DFT results

Calculations on rhombohedral Li₄CuFe₃O₈ (space group R3̄m) with r²SCAN+U yield an atomic volume of 9.0 A^3/atom.

With r²SCAN, we obtain for rhombohedral NiBe₉ (space group R3m) an atomic volume of 8.3 A^3/atom.

Calculations on 2H-AuAlO2 (space group P63/mmc) with r²SCANh yield an atomic volume of 11.1 A^3/atom.

Calculations on Ta2Cr3Si (space group P63/mmc) with r²SCAN yield an atomic volume of 13.6 A^3/atom.

With rev-vdW-DF2, we obtain for trigonal BaIBr (space group P3m1) an atomic volume of 45.3 A^3/atom.

Calculations on triclinic Sn₂WO₃F₄ (space group P1̄) (non-spin-polarized) with r²SCAN+rVV10 yield an atomic volume of 17.3 A^3/atom.

With r²SCAN, we obtain for rhombohedral Li₃Au₂As₂ (space group R3̄m) an atomic volume of 18.2 A^3/atom.

Calculations on RDA (RbH₂AsO₄) (space group I4̄2d) with r²SCAN yield an atomic volume of 14.0 A^3/atom.

With r²SCAN+U, we obtain for tetragonal Be₂MnF₆ (space group I4̄2m) an atomic volume of 21.4 A^3/atom.

Calculations on orthorhombic ordered Sc₀.₇₅Al₀.₂₅N (space group Cmmm) with r²SCAN yield an atomic volume of 10.7 A^3/atom.

Calculations on orthorhombic Ba₃Al₂Ge₃ (space group Cmcm) with r²SCAN yield an atomic volume of 31.9 A^3/atom.

With r²SCAN+rVV10, we obtain for orthorhombic BaAu₂SnSe₄ (space group I222) an atomic volume of 28.8 A^3/atom.

With r²SCAN, we obtain for NaLiCl2 (space group P41212) an atomic volume of 19.6 A^3/atom.

With r²SCAN, we obtain for hexagonal ordered LaHg₁.₅Cd₀.₅ (space group P6/mmm) an atomic volume of 26.7 A^3/atom.

Calculations on cubic ScPt₂ (space group Fd3̄m) with r²SCAN yield an atomic volume of 17.4 A^3/atom.

With r²SCAN, we obtain for cubic V₃IrC (space group Pm3̄m) an atomic volume of 12.2 A^3/atom.

With r²SCAN+rVV10, we obtain for monoclinic Sc₂ZrAs₂Se₂ (space group C2/m) an atomic volume of 22.9 A^3/atom.

Calculations on P (space group P6/mmm) with r²SCAN+rVV10 yield an atomic volume of 14.6 A^3/atom. Experimentally, P (Cmce) has a volume of 19.03 Å³/atom (293 K, diffraction).

Calculations on orthorhombic K₃CuGe₄ (space group Pmmn) with GGA-PBE yield an atomic volume of 30.2 A^3/atom.

Calculations on cubic CaZrO₃ (space group Pm3̄m) with r²SCAN yield an atomic volume of 13.9 A^3/atom. Measurements on it find a volume of 12.99 Å³/atom (diffraction).

Calculations on Cu8PbSn (space group Cmcm) with r²SCAN yield an atomic volume of 15.1 A^3/atom.

With r²SCAN+rVV10, we obtain for orthorhombic Tl₂Se (space group Cmc2₁) an atomic volume of 31.9 A^3/atom.

With r²SCAN, we obtain for hexagonal NaMgN (space group P6₃/mmc) an atomic volume of 14.5 A^3/atom.

With r²SCAN+U, we obtain for BaCrCl4 (space group I4/mcm) an atomic volume of 28.7 A^3/atom.